At the DFT (r2SCAN) level, an Y4Pt9Al24(3 0 -1) slab (P-1) shows a vacuum work function of 4.4 eV.
According to DFT (r2SCAN), Fe2Al3 (I4/mmm) has a cell volume per atom of 12 A^3/atom.
According to DFT (r2SCAN), beta-tellurium dioxide has a cell volume per atom of 16 A^3/atom. Experiment gives it a volume of 15.36 Å³/atom (diffraction).
At the hybrid DFT (HSE06) level, Ta2Si3N6 (R-3m) shows a calculated minimum direct energy gap of 2.54 eV and a calculated energy gap including spin-orbit interaction of 1.85 eV.
At the hybrid DFT (HSE06) level, Pb3O2(OH)2 (R3c) shows a calculated minimum direct energy gap of 3.07 eV.
According to DFT (r2SCAN), HgCdBe2Te4 (I-4) has a shear modulus of 25 GPa and a Young's modulus E of 63 GPa.
At the hybrid DFT (HSE06) level, ZnBeSiO4 (I-4) shows a calculated minimum direct energy gap of 6.42 eV.
According to r²SCAN+rVV10, Cu2HgTeI2 (Cmc2_1) has a total magnetic moment per atom of 0.0 μB per atom.
At the HSE06+D3 level, WSe2 (P63/mmc) (anion: Se) shows a reaction energy for hydrolysis to H2Se of 1.04 eV per H₂O.
According to r²SCAN+rVV10, the (110) surface of BaSnAs2 (I-42d) has a specific surface energy of 0.6 J/m2.
At the DFT (r2SCAN) level, ZnSnP2 (zinc tin phosphide) (Cm) shows a calculated density of 4.52 g/cm3, an energy above the lowest-energy combination of other phases of 12 meV/atom and an E_coh of 3.14 eV/atom. Measurements on ZnSnP2 (chalcopyrite, I-42d) find a density of 4.53 g/cm³ (from lattice constants).
According to DFT (r2SCAN), Rb3BO3 (rubidium orthoborate) (P2_1/c) has a cell volume per atom of 19 A^3/atom.
At the hybrid DFT (HSE06) level, Ta3O6N (Cm) shows a calculated VBM–CBM gap of 3.4 eV.
According to DFT (r2SCAN), Ti4Al2Bi (P4/mmm) has a heat of formation of -0.3 eV/atom.
At the DFT (r2SCAN) level, Ir3PdSi2 (P-4m2) shows a cell volume per atom of 15 A^3/atom.
At the r²SCAN+U+rVV10 level, CuCrO4 (copper(II) chromate) (Cmcm) shows a B0 of 76 GPa.